Calculated properties

crystal & symmetry & case & theory & cell volume per atom [Å³ per atom] & experiment \\
\hline
KIO4 & No. 88 & - & r2SCAN+rVV10 & 16.6 & volume = 17.49 Å³/atom (diffraction) \\
delafossite CuTaN2 & R-3m & - & r2SCAN+D4 & 12.3 & volume = 12.38 Å³/atom (293 K, diffraction) \\
AgCd2GaO4 & No. 121 & - & HSE06 & 15.0 & - \\
Ba3BiCl3 & No. 221 & - & r2SCAN+rVV10 & 42.1 & - \\
Li2HgSn & No. 216 & - & r2SCAN+rVV10 & 19.0 & - \\
Ni2(PO4)Cl & No. 141 & - & r2SCAN+U & 12.5 & - \\
alpha-TeI & - & - & r2SCAN+rVV10 & 39.0 & volume = 38.50 Å³/atom (diffraction) \\
EuGaBS4 & No. 23 & - & r2SCAN & 21.0 & - \\
YMnIn & No. 194 & - & r2SCAN & 23.3 & - \\
spinel FeCr2S4 & No. 227 & - & PBE & 17.3 & volume = 17.83 Å³/atom (diffraction) \\
LiMg3Mn2Te6 & No. 1 & - & r2SCAN & 32.5 & - \\
LaSmSb & No. 139 & - & r2SCAN & 30.7 & - \\
Ac2O2(NO3)I & Pc & no spin & r2SCAN+rVV10 & 18.1 & - \\
PdP2O6 & No. 53 & - & PBE & 14.5 & volume = 13.41 Å³/atom (diffraction) \\
Sb2O3 & No. 199 & - & PBE & 41.5 & Sb2O3 (Fd-3m): volume = 17.34 Å³/atom (diffraction) \\
AcCuMgS3 & Cmcm & - & HSEsol & 19.6 & - \\
Sm4N2S3 & No. 12 & - & r2SCAN & 22.9 & volume = 22.37 Å³/atom (diffraction) \\
TlLaMg2O5 & Cmcm & - & r2SCAN & 12.6 & - \\
WRu3Ga2 & No. 164 & - & r2SCAN & 14.0 & - \\
MgIn2S4 & No. 82 & - & r2SCAN & 25.6 & MgIn2S4 (Fd-3m): volume = 21.80 Å³/atom (diffraction) \\
VMnRhGa & I-4m2 & - & r2SCAN & 13.7 & - \\
NiBe3Al2 & Cmcm & - & PBEsol & 10.3 & - \\
Ba2HgGe & Fm-3m & - & r2SCAN+rVV10 & 33.5 & - \\
orthorhombic perovskite NaCoF3 & - & - & r2SCAN & 11.6 & volume = 11.83 Å³/atom (293 K, diffraction) \\